* rhombohedral BiBaO₃: PET-OMat-S (machine-learned potential) (remark: without LO-TO splitting) highest optical phonon frequency at Γ 463 1/cm; vs expt.: BiBaO3 (breathing-distorted perovskite, C2/m): highest zone-centre phonon = 565 cm⁻¹ (Raman scattering)
* CdSb₂ (No. 33): PBEsol (remark: doubtful) average electronic part of the relative permittivity 14.59, direction-averaged n(0) 3.820
* Ta₂La₄Na₂S₁₁O (No. 1), pressure: 1.5 GPa: r2SCAN longest center-to-vertex distance in the La coordination polyhedron 3.273 Å, volume change -2.535 %
* TlCaSbBr₂Cl₄ (No. 5), +3% strain applied along the [001] axis: r2SCAN longest center-to-vertex distance in the Sb coordination polyhedron 2.823 Å, avg. transverse strain εT -0.726 %
* Ga₂In₂S₃Se (No. 160): r2SCAN+D3(BJ) mean atomic volume 24.7 Å³/atom
* Zr₃C₂N (No. 139): WC average DOS within approximately ±0.2 eV of the Fermi level 0.231 states/eV per atom
* Ti3Pt (Pm-3n), at 1.5 GPa: mBEEF average DOS within approximately ±0.2 eV of the Fermi level 1.170 states/eV per atom
* AlInTe₃ (No. 155): TPSS average DOS within approximately ±0.2 eV of the Fermi level 0.096 states/eV per atom
* Cs₂GeF₂Cl₄ (No. 139): SevenNet-l3i5 (machine-learned potential) mean atomic volume 30.0 Å³/atom
* Ag₂CsBr₃ (No. 71): r2SCAN harmonic mean of the directional hole effective masses 0.836 mₑ
* Al₈N₅P₃ (No. 156): PET-OMat-S (machine-learned potential) E_form -0.87 eV atom⁻¹
* BeBaSbH (No. 156): PBEsol+D3(BJ) conduction-band effective mass 0.84 mₑ
* K2MgGeS4 (I-42m): DD-PBE0 theoretical direct gap Eg,dir 4.892 eV
* ZrAl₂ZnN₄ (No. 6): PET-MAD-S 1.6+D3(BJ) (machine-learned potential) mean atomic volume 11.9 Å³/atom
* Sn₃S₄Se₂ (No. 156): PBEsol+SOC theoretical band gap Eg 0.68 eV
* InAg₂BS₄ (No. 82), under biaxial strain of +3% in the (001) plane, other dimensions fixed: WC strain-induced change in total energy 16.79 meV atom⁻¹, ⟨σ∥⟩ (tension positive) 4.380 GPa
* Cu₂SiTe₂S (No. 8): r2SCAN average DOS within approximately ±0.4 eV of the Fermi level 0.259 states/eV per atom, Γ-point frequency of the computational cell's topmost phonon branch 354.8 1/cm, ΔH_mix relative to Cu₂SiS₃ (Imm2) and Cu₂SiTe₃ (Imm2) 74.40 meV atom⁻¹
* MoAgZn2 (P4/mmm): PET-OMat-S (machine-learned potential) mean atomic volume 15.4 Å³/atom
* HfScS (No. 129): PBEsol average DOS within approximately ±0.2 eV of the Fermi level 0.564 states/eV per atom, G_VRH 48.11 GPa, VRH-averaged elastic modulus E 124.4 GPa, C11 163.1 GPa, C12 103.3 GPa, C13 70.75 GPa
* Sr2Cu2HfSe5 (C2/m): r2SCAN lowest optical-branch frequency at the BZ center (negative for an imaginary mode) 31.44 1/cm
* InTlNa₂F₆ (No. 146), shear strain of +1.5% between the [0001] and [112̄0] directions: CAM-B3LYP theoretical band gap Eg 8.12 eV
* CuPbBi (F-43m): r2SCAN C44 6.32 GPa, Poisson's ratio (Voigt–Reuss–Hill average) 0.389, aggregate compressional wave velocity VP 2.766 km s⁻¹, polycrystalline shear wave velocity 1.179 km s⁻¹, ΘD (elastic) 134.4 K
* CdSr₃C₄N₈ (No. 166): PET-OMAD-S (machine-learned potential) E_form -0.66 eV atom⁻¹
* ZnCuPtBa (No. 160): PBEsol (remark: without LO-TO splitting) highest optical phonon frequency at Γ 216 1/cm